DFT results

Q: What does r2SCAN give for VFe [Fd-3m]?
A: The largest local moment is 2.37 Bohr magnetons, the net magnetization is 0.47 T and the absolute spin polarisation at the Fermi level is 68 %.
Experimentally, VFe (Pm-3m) has an ordered moment of 0.9 μB (for Fe, ordered alloy, sublattice average, slight atomic disorder, neutron diffraction). Experimentally, VFe (Pm-3m) has a net moment of 0.41 μB/atom (roughly).

Task: estimate the r2SCAN+U result for Li11Cr3Ti4O18 [C2/m] (remark: the magnetic order is undecided).
Answer: largest local moment 2.43 Bohr magnetons, net magnetization 0.11 T and energy gain of the FM state over the most stable alternative spin configuration -38 meV per magnetic atom

Q: What does PET-OMat, harmonic, on a structure that the potential relaxed and DFT didn't give for Zn2CoF6 [P42/mnm]?
A: The lowest Γ-point optical phonon frequency from a machine-learned potential (negative if imaginary) is 49 1/cm, the ML-potential frequency of the top Gamma-point phonon excluding the LO shift is 484 1/cm, the lowest phonon frequency at cell-doubling wavevectors from a machine-learning potential (negative if imaginary) is 47 1/cm, the MLIP minimum phonon frequency ω_min (negative if imaginary, otherwise 0) is 0 1/cm, the maximum phonon frequency (machine-learning potential) is 501 1/cm and the mean phonon frequency ⟨ω⟩ (MLIP) is 245 1/cm.

Task: estimate the r2SCAN result for MnOs4Ga [P-3m1].
Answer: ΔE_f 0.1 eV/atom

Task: estimate the r2SCAN result for Ti4Fe3RuRh3Sn4 [P-43m].
Answer: shear modulus of elasticity 63 GPa and tensile modulus 168 GPa

Task: estimate the r2SCANh result for SrCa2LaMnFeNb2O12 [Cc].
Answer: calculated direct gap E_g^dir 1.84 eV, crystal density 5.30 g/cm^3 and energy relative to competing phases 22 meV atom⁻¹

Task: estimate the PBEsol result for the (101) facet of CrFeB2 [Pmc21].
Answer: surface energy σ 3.5 J/m^2

Q: What does PBEsol give for VAl3C3 [R3m] (remark: the magnetic order is undecided)?
A: The largest local moment is 0.88 Bohr magnetons, the net magnetization is 0.00 T, the absolute spin polarisation at the Fermi level is 0.00 % and the energy gain of the FM state over the most stable alternative spin configuration is -4 meV per magnetic atom.